When Al₂B₃As₅ [No. 160] is calculated with GGA-PBEsol, the volume is 17.1 Å³/atom.

We ran rVV10 on PdSeS [No. 29] (-0.75% (001) biaxial strain) (remark: without LO-TO splitting) and found that its highest zone-center phonon is 349 cm-1.

When HfZr₂S₅Se [No. 156] (+2.25% [11̄00]/[112̄0] shear strain) is calculated with PBE+D3(BJ) (remark: doubtful: the gap is so narrow that the bands may be inverted), the electron effective mass is 0.50 m_e.

When Ta2O5 [Cmmm] (-2% uniaxial strain along [010]) is calculated with GGA-PBEsol, the volume is 13.5 Å³/atom. Experimentally, unstrained Ta2O5 (Pmmm) has a volume of 12.73 Å³/atom (diffraction).

When FePtNi6 [P4/mmm] is calculated with LDA, the density of states within about 0.2 eV of the Fermi level is 1.324 states/eV per atom, the spin polarisation near the Fermi level is -54.24 % and the largest spin moment on one atom is 2.717 μB.

We ran PBE+D3(BJ) on Ta₂WMoSe₈ [No. 156] (+1.5% (0001) biaxial strain) and found that its lattice constant a is 3.404 Å, its lattice constant c is 25.25 Å, its density is 8.348 g/cm³, its mean distance to the nearest neighbour is 2.574 Å, its shortest distance from Ta to its first shell of neighbours is 2.590 Å and its longest distance from Ta to its first shell of neighbours is 2.593 Å.

We ran MACE-MPA-0 (machine-learned potential) on TiVO₄ [No. 30] (under biaxial strain of -3.6% in the (100) plane, other dimensions fixed) and found that its energy relative to the unstrained cell is 38.93 meV/atom and its mean in-plane stress, positive in tension is -17.93 GPa.

When a freestanding sheet of ordered In₀.₅Ga₀.₅Se is calculated with rev-vdW-DF2, the computed smallest direct gap is 1.581 eV.

We ran PET-OMat-S (machine-learned potential) on AlP [P-6m2] (at 2 GPa) (remark: doubtful: it includes the strain energy of another functional's geometry) and found that its enthalpy relative to the P63/mmc structure is -139.7 meV/atom.

When a freestanding sheet of C is calculated with GGA-PBEsol (remark: without LO-TO splitting), the highest zone-center phonon is 1581 cm-1.

We ran GGA-PBE on WMoS2Se2 [P-6m2] and found that its hole mass (harmonic mean over directions) is 0.730 m_e.

When a freestanding sheet of ordered AlTe₀.₅Se₀.₅ is calculated with PET-OMat-S (machine-learned potential), the lowest optical phonon at the zone centre (negative if imaginary) is 29.47 cm⁻¹.

We ran GGA-PBEsol on hcp Ir [No. 194] (remark: without LO-TO splitting) and found that its highest zone-center phonon is 206 cm-1.

When GdN [No. 225] (under biaxial strain of -4.5% in the (001) plane, other dimensions fixed) is calculated with GGA-PBEsol, the density of states within about 0.2 eV of the Fermi level is 0.096 states/eV per atom, the spin polarisation near the Fermi level is 42.07 %, the largest spin moment on one atom is 6.800 μB, the energy relative to the unstrained cell is 89.31 meV/atom and the mean in-plane stress, positive in tension is -23.80 GPa. Measurements on GdN (Fm-3m) find an ordered moment of 7 μB (film, 79.4 nm, for Gd, SQUID saturation magnetisation).

When TiWS₃Te [No. 156] is calculated with PBE+D3(BJ), the volume is 19.2 Å³/atom.

When Nb₃Mo₃PtAl [No. 146] (-2% uniaxial strain parallel to [0001]) is calculated with GGA-PBE, the density of states within about 0.2 eV of the Fermi level is 1.166 states/eV per atom, the energy relative to the unstrained cell is 3.997 meV/atom and the uniaxial stress, positive in tension is -4.050 GPa.

We ran GGA-PBE on a sheet of LiAlI4 and found that its ionization potential is 5.77 eV.

We ran PET-OMAD-S (machine-learned potential) on Ta₃Al [No. 223] and found that its bulk modulus is 169 GPa.

We ran r²SCAN+D3(BJ) on ordered In₂S₁.₅Se₁.₅ [No. 10] (-3% (001) biaxial strain) and found that its volume is 23.4 Å³/atom.

We ran MACE-MPA-0 (machine-learned potential) on ordered W₀.₅Mo₀.₅N [No. 164] (+1.5% [0001]/[11̄00] shear strain) and found that its energy relative to the unstrained cell is 1.489 meV/atom and its shear stress is 3.195 GPa.

When a sheet of BiSbSe2Te (+1% uniaxial strain along a shortest lattice vector) is calculated with HSE06, the computed smallest direct gap is 1.643 eV.

When Na₂O [No. 224] (2 GPa) is calculated with LDA (remark: without LO-TO splitting), the highest zone-center phonon is 509 cm-1.

We ran GGA-PBEsol on K2BrI [P4/mmm] and found that its density is 2.994 g/cm³, its mean distance to the nearest neighbour is 3.406 Å, its lattice constant a is 4.817 Å, its lattice constant c is 6.812 Å and its mean distance from the K site to its 6 nearest neighbours is 3.406 Å.

We ran MS2 on Ca₂CuO₂Cl₂ [No. 139] (-1% (001) biaxial strain) and found that its density of states within about 0.2 eV of the Fermi level is 0.103 states/eV per atom.